Calculated properties

| crystal | space group | case | functional | remark | result | expt. |
|---|---|---|---|---|---|---|
| Sc3PtNi2 | P4/mmm | - | HSE06 hybrid DFT | - | calculated energy band gap 0.00 eV | - |
| α-Bi2SeO5 | Aem2 | +3% biaxial strain in the (001) plane | SevenNet-l3i5+D3(BJ) (machine-learned potential) | - | volume per atom 16.7 Å³ per atom | unstrained Bi2SeO5 (Aem2): volume 15.91 Å³/atom (293 K, diffraction) |
| VBa$_2$S$_2$Se$_2$ | I4/mmm | on the lattice of Ba2TaS2Se2 | PBEsol+DMFT | - | largest long-lived d-shell local moment in the paramagnetic state 0.986 μ_B; max. d-shell μ$_{inst}$ 1.968 μ_B; ratio of the quasiparticle effective mass to the band mass 1.747 | - |
| AuPtRhZr | Pmmm | - | HSE06 hybrid DFT | without LO-TO splitting | ω$_{max}$(Γ) 191 cm⁻¹ | - |